{"compound": "Cu7S3Cl4", "space_group": "P3m1", "method": "r2SCAN meta-GGA", "elastic shear modulus [GPa]": 12, "Young modulus [GPa]": 34}
{"compound": "Hf3O(10-10) surface", "space_group": "R-3c", "method": "r2SCAN meta-GGA", "work function [eV]": 3.20}
{"compound": "LiLaMg2", "space_group": "P4/nmm", "method": "r2SCAN meta-GGA", "enthalpy of formation [eV atom⁻¹]": -0.10}
{"compound": "MgMoO4", "space_group": "F-43m", "method": "r2SCAN meta-GGA", "calculated minimum direct band gap [eV]": 5.03, "experiment": "MgMoO4 (C2/m): band gap = 4.97 eV (single crystal, optical absorption edge)"}
{"compound": "SrO2", "space_group": "Cmce", "system": "temperature: 600, bands: hse06, carriers: electrons, doping: 21", "method": "phonons at Γ and the response to a field (r2SCAN)", "static dielectric constant used in AMSET": 12.3, "effective polar phonon energy [meV]": 48}
{"compound": "HfTiOs2", "space_group": "Fm-3m", "method": "r2SCAN, with independent particles", "thin-film extinction coefficient (k) at λ = 365 nm": 3.62, "index of refraction of the film at 365 nm": 3.13}
{"compound": "Si2TeS3", "space_group": "C2", "system": "temperature: 300, mass of: Te, mass: 32.1", "method": "Boltzmann equation in r2SCAN+rVV10, with Te's mass set to 32.1", "relative coherence contribution to the lattice thermal conductivity at 300 K (BTE, r2SCAN, one element's mass changed) [%]": 0.60, "four-phonon contribution to the total scattering rate of heat-carrying phonons at 300 K with one element's mass modified (BTE, r2SCAN) [%]": 8.8, "phonon MFP at 50% κ_L accumulation at 300 K from the r2SCAN BTE with the atomic mass of one element modified [nm]": 43.2, "lattice thermal conductivity along the a axis at 300 K from the Boltzmann transport equation in r2SCAN with the atomic mass of one element changed [W/(m K)]": 8.81, "phonon thermal conductivity along the b axis at T = 300 K from r²SCAN Boltzmann transport calculations with the mass of one atomic species modified [W/(m K)]": 9.47, "phonon thermal conductivity in the c direction at 300 K from the BTE with r2SCAN force constants and one element assigned a different mass [W/(m K)]": 12.34}
{"compound": "NiCl2O8", "space_group": "Pa-3", "method": "r2SCAN+U", "largest local moment [μ_B]": 1.75, "volume magnetization μ_0M [T]": 0.00, "min(E_non-FM) − E_FM [meV per magnetic atom]": -11}
{"compound": "ZnSi2PN5(11-1) surface", "space_group": "Cm", "method": "r2SCAN meta-GGA", "remark": "may be polar", "specific surface energy [J m-2]": 2.32}
{"compound": "WLa2O6", "space_group": "P31c", "method": "r2SCANh", "enthalpy of formation [eV atom⁻¹]": -3.19, "experiment": "WLa2O6 (phase not stated): formation enthalpy = -3.233 eV/atom"}
{"compound": "VNb2B6", "space_group": "R-3m", "method": "r2SCAN meta-GGA", "enthalpy of formation [eV atom⁻¹]": -0.74}
{"compound": "TaFeBiNaO6", "space_group": "R3", "method": "r2SCAN+U, with HSE06's ε∞", "ε(0)": 55.0}